- CsNaPbF6 (F-43m): HSE06 calculated band gap 5.71 eV
- CsAgZnTe2 (Cmme): r2SCAN+rVV10 volume per atom 33.9 A^3/atom
- ZnRb2O2 (Cmcm): r2SCAN+rVV10 volume per atom 20.9 A^3/atom [measured: ZnRb2O2 (P21/c): volume 21.15 Å³/atom (diffraction)]
- ZnBaGe3 (I-4m2), wavelength: 800, thickness: 10: PBEsol lowest plasma energy Ep over electric-field directions 3.63 eV, reflectance at 800 nm 62 %, negative of the ratio of the real to the imaginary part of the permittivity at 800 nm 0.04, L* 82, a* value 1, colour coordinate b* -1
- CuPd2H3 (R3m): r²SCAN ρ 8.73 g/cm3, cohesive energy Ec 3.21 eV atom⁻¹, total DOS at the Fermi energy 0.175 per eV per atom
- PbNbS2 (P63/mmc): r²SCAN width of the photon-energy interval showing hyperbolic behaviour 0.37 eV, chroma in the L*a*b* color space 4, L* 69, a* value -2, colour coordinate b* -3, lowest plasma energy Ep over electric-field directions 2.61 eV
- SnHg2Cl4 (I4/m): r2SCAN+rVV10 volume per atom 28.4 A^3/atom
- HgPt2Te (P-6m2): r2SCAN+rVV10 net magnetic moment μ 0.00 μ_B/atom
- CrAgGeS4 (Imma): r2SCANh electronic band gap (r2SCANh hybrid meta-GGA) 0.93 eV, difference between the direct and fundamental band gaps (r2SCANh) 0.01 eV
- LaBaTlF6 (P-6): r²SCAN (remark: without LO-TO splitting) ω_max(Γ) 386 cm-1
- Pt2LaSi (Cmcm): r²SCAN ΔHf -1.23 eV atom⁻¹
- PtCa3 (Cmcm): r²SCAN volume-normalized absorption cross-section of a small spherical particle in water, averaged over λ = 700–1350 nm 6.6 μm² per μm³, volume-normalized absorption cross-section of a small spherical particle in water, averaged over λ = 400–700 nm 47.4 μm² per μm³